Simulation summary

When neutral V<sub>Cu</sub> (site 4 of 4) in InCu<sub>7</sub>O<sub>4</sub> (P2/m, No. 10) (24-atom supercell) is calculated with PBE, the calculated largest energy gap near the Fermi level is 0.361 eV and the calculated HOMO-LUMO energy gap ΔE<sub>HL</sub> is 0.000 eV.
When NaLaTi<sub>2</sub>O<sub>6</sub> (Cmmm, No. 65) is calculated with AM05+U, the calculated band gap is 2.05 eV.
When MnZnPd<sub>2</sub>(1 1 0) (Pmmm, No. 47) (9.0-Å-thick slab) is calculated with PW91, the calculated band gap is 0.00 eV.
We ran r2SCAN on Zr<sub>2</sub>NbCN<sub>2</sub>(0 1 0) (Imm2, No. 44) (6.8-Å-thick slab) and found that its average nearest-neighbor distance ⟨d<sub>NN</sub>⟩ is 2.199 Å, its film thickness (nucleus to nucleus) is 4.731 Å and its shortest interatomic distance is 2.055 Å.
When O<sub>Br</sub> in a sheet of ZrAsBr (on 1 of 12 sublattice sites) is calculated with LDA, the lattice constant a is 3.700 Å, the distance between the outermost atomic planes is 3.322 Å and the relative change in area per atom is -1.909 %.
When Cd<sub>Y</sub> in In<sub>2</sub>YAlN<sub>4</sub> (Pm, No. 6) (on 1 of 4 sublattice sites) is calculated with PBEsol, the lattice constant a is 5.444 Å, the b lattice parameter is 3.434 Å, the unit cell dimension c is 6.162 Å, the mean distance between the dopant and its 4 nearest neighbours is 2.274 Å and the lattice volume change on a per-atom basis is -0.831 %.
When neutral V<sub>Si</sub> (site 1 of 2) in ordered Ge<sub>0.25</sub>Si<sub>0.75</sub>O<sub>2</sub> (P2/m, No. 10) (48-atom supercell) is calculated with PBEsol (remark: doubtful: the moment doesn't fit the electron count, so bands are partly filled on this k-mesh), the net spin magnetisation per cell is 3.031 Bohr magnetons and the largest local magnetic moment (spin contribution) is 0.368 Bohr magnetons.
When neutral V<sub>S</sub> (site 2 of 6) in WTaS<sub>3</sub>Se (P3m1, No. 156) (36-atom supercell) is calculated with r2SCAN+D3(BJ), the average outward relaxation of the first-neighbor shell around the defect is -0.008 Å and the maximum host-atom displacement is 0.071 Å.
When a sheet of PbNiI4 (C2/m) (2 layers) is calculated with rev-vdW-DF2, the total magnetic moment per atom is 0.33 Bohr magnetons per atom.
When HfGeO<sub>4</sub> (P2<sub>1</sub>/m, No. 11) is calculated with PBEsol, the mean atomic volume is 11.0 A^3/atom. Experimentally, HfGeO4 (I41/a) has a volume of 10.34 Å³/atom (diffraction).
When S<sub>C</sub> in HfTiCSi (Pmc2<sub>1</sub>, No. 26) (on 1 of 8 sublattice sites) is calculated with PBE, the substitution energy E<sub>sub</sub> is -0.27 eV.
We ran SevenNet-0 (machine-learned potential) on ZrRuNiSi<sub>2</sub>(1 0 0) (I-4m2, No. 119) (7.7-Å-thick slab) and found that its specific surface energy is 1.63 J/m^2.
When Sc<sub>Zr</sub> (next to 6 N) in Zr<sub>3</sub>CN<sub>2</sub> (P-3m1, No. 164) (on 1 of 12 sublattice sites) is calculated with optB88-vdW (remark: doubtful: it includes the strain energy of another functional's geometry), the substitution energy E<sub>sub</sub> is -0.65 eV.
When SnSi<sub>5</sub> (P3m1, No. 156) is calculated with PET-OMAD-S (machine-learned potential), the K<sub>0</sub> is 76 GPa.
When B<sub>C</sub> (site 2 of 2) in Si<sub>2</sub>CGe (P3m1, No. 156) (25% B-doped) is calculated with GFN1-xTB (tight binding), the D(E) averaged from about 0.4 eV below to about 0.4 eV above E<sub>F</sub> is 0.153 states/eV per atom.
When a neutral Si-on-Ti antisite (site 2 of 2) in TiSiC2 (P3m1) (32-atom cell, from the pure elements) is calculated with SevenNet-0 (machine-learned potential), the formation enthalpy is 0.12 eV.
When CdI2-type PtSe<sub>2</sub> is calculated with PBE (remark: doubtful: the average over energy may be far from the value at the Fermi level itself, and can even change the other way), the D(E) averaged from about 0.4 eV below to about 0.4 eV above E<sub>F</sub> is 0.266 states/eV per atom.
When Ti<sub>4</sub>TaSiGe<sub>6</sub> (P2, No. 3) is calculated with PBEsol, the formation energy is -0.44 eV atom⁻¹.
When a two-dimensional (2D) nanosheet of Sb<sub>2</sub>S<sub>3</sub> (Pnma, No. 62) (2 ML) is calculated with PBE, the calculated band gap is 1.18 eV. Measurements on bulk Sb2S3 (antimonite, Pnma) find a band gap of 1.7 eV.
When SnSi<sub>2</sub>Ge<sub>3</sub> (I-4m2, No. 119) is calculated with PBE, the elastic stiffness c44 is 53.19 GPa, the Voigt-Reuss-Hill Poisson ratio ν<sub>VRH</sub> is 0.214, the Vickers hardness (empirical model) is 6.752 GPa, the longitudinal wave velocity of the polycrystalline aggregate is 5.257 km s⁻¹, the v<sub>t</sub> (polycrystal) is 3.170 km s⁻¹ and the Debye temperature from elastic constants is 359.6 K.
We ran optB88-vdW on the (010) surface of TiVSi4 (Amm2) (5.2 Å film) and found that its E<sub>vac</sub> − E<sub>F</sub> is 4.84 eV.
When KNaZn<sub>2</sub>F<sub>6</sub> (Fm-3m, No. 225) is calculated with PBE, the formation energy is -2.49 eV atom⁻¹.
We ran PBEsol on γ-SnF<sub>2</sub>(0 0 1) (P4<sub>1</sub>2<sub>1</sub>2, No. 92) (6.1-Å-thick slab) and found that its average nearest-neighbor distance ⟨d<sub>NN</sub>⟩ is 2.130 Å, its film thickness (nucleus to nucleus) is 4.305 Å and its shortest interatomic distance is 2.060 Å.
We ran PBE on LiSbO<sub>3</sub> (R-3, No. 148) and found that its mean atomic volume is 11.9 A^3/atom. As measured, LiSbO3 (Pnna) has a volume of 10.78 Å³/atom (diffraction).